DFT results

Q: What does PET-OMAD-S (machine-learned potential) give for Sc2In in P63/mmc (-3.6% biaxial strain in the (10-10) plane)?
A: The energy relative to the unstrained cell is 23.32 meV/atom and the mean in-plane stress, positive in tension is -4.998 GPa.

Q: What does LDA give for TiZrCN in P4/mmm (+3% uniaxial strain along [100])?
A: The volume is 11 Å³/atom.

Q: What does PBE give for ScTe in P63/mmc (started as P63/mmc) (remark: doubtful: it includes the strain energy of another functional's geometry)?
A: The formation energy is -1.1 eV/atom.

Task: estimate the r²SCAN+rVV10 result for TaMoTe4 in P-6m2 (+1.2% biaxial strain in the (0001) plane).
Answer: density of states within about 0.2 eV of the Fermi level 0.497 states/eV per atom

Task: estimate the LDA result for ZnSnSeTe in P-6m2 (on the lattice of CdSnSeTe).
Answer: calculated band gap 0.0 eV

Q: What does PBEsol give for Ti3GeO8 in Cm (+1.5% biaxial strain in the (100) plane)?
A: The lattice constant a is 10.18 Å, the lattice constant b is 3.801 Å, the lattice constant c is 7.581 Å, the density is 4.202 g/cm³, the mean distance to the nearest neighbour is 1.916 Å and the shortest distance from Ti to its first shell of neighbours is 1.920 Å.

Task: estimate the PBEsol result for SrTiO3 in P4mm (at 15 GPa).
Answer: lattice constant a 3.807 Å, lattice constant c 3.807 Å, density 5.524 g/cm³, mean distance to the nearest neighbour 2.061 Å, shortest distance from Sr to its first shell of neighbours 2.692 Å and longest distance from Sr to its first shell of neighbours 2.692 Å
In experiments on SrTiO3 (cubic, Pm-3m) at ambient pressure, the density is 5.1 g/cm³ (298 K).

Q: What does PBE give for AgAlSSe in Cc (+1.5% biaxial strain in the (010) plane)?
A: The longest distance from Ag to its first shell of neighbours is 2.709 Å and the strain normal to the (010) plane is -1.341 %.

Q: What does r²SCAN give for Fe in I4/mmm (-1.6% uniaxial strain along [100])?
A: The volume is 11 Å³/atom.
As measured, unstrained Fe (Im-3m) has a volume of 11.78 Å³/atom (298 K, diffraction).

Task: estimate the PBEsol result for LiCuS in F-43m (at 12 GPa) (remark: without LO-TO splitting).
Answer: highest zone-center phonon frequency 470 cm-1

Q: What does PET-MAD-S 1.6 (machine-learned potential) give for ZnTiCl6 in R-3?
A: The volume is 22 Å³/atom.

Q: What does MS2 give for Be2YN2Cl in P-6m2 (remark: doubtful)?
A: The hole mass (harmonic mean over directions) is 1.188 m_e.

Q: What does PBEsol give for PtCo3Si4 in Amm2 (+0.5% biaxial strain in the (010) plane)?
A: The volume is 12 Å³/atom.

Q: What does SevenNet-l3i5 (machine-learned potential) give for HgZnSeTe in R3m (-3% biaxial strain in the (10-10) plane)?
A: The energy relative to the unstrained cell is 10.10 meV/atom and the mean in-plane stress, positive in tension is -1.774 GPa.

Task: estimate the r²SCAN result for LiAgAu2Br8 in P-1.
Answer: calculated band gap 0.4 eV

Task: estimate the LDA result for ZnS in F-43m (on the lattice of ZnSe) (remark: without LO-TO splitting).
Answer: highest zone-center phonon frequency 221 cm-1
Experiment gives unstrained ZnS (F-43m) a highest zone-centre phonon of 278 cm⁻¹ (at 16 K, by Raman scattering).

Q: What does r²SCAN give for NbWC2 in Pmm2?
A: The volume is 11 Å³/atom.

Q: What does PBE+D3(BJ) give for Zn2SbBr in P3m1 (on the lattice of Zn2AsBr) (remark: without LO-TO splitting)?
A: The highest zone-center phonon frequency is 262 cm-1.

Task: estimate the PBE result for ScAl3O6 in P-3m1.
Answer: static dielectric constant 15

Q: What does GLLB-SC give for alpha-MgH2 in P42/mnm (remark: doubtful)?
A: The hole mass (harmonic mean over directions) is 1.526 m_e.

Task: estimate the SevenNet-0 (machine-learned potential) result for GaAs in P63/mmc.
Answer: volume 20 Å³/atom
Measurements on GaAs (F-43m) find a volume of 22.59 Å³/atom (diffraction).

Q: What does PET-MAD-S 1.6 (machine-learned potential) give for ordered In0.25Ga0.75N in Pm?
A: The volume is 12 Å³/atom.

Task: estimate the r²SCAN+rVV10 result for PdLi3 in Pm-3m (remark: without LO-TO splitting).
Answer: highest zone-center phonon frequency 437 cm-1

Task: estimate the PBE+D3(BJ) result for ordered WSe0.5Te1.5 in P3m1 (-0.8% biaxial strain in the (0001) plane).
Answer: calculated band gap 0.6 eV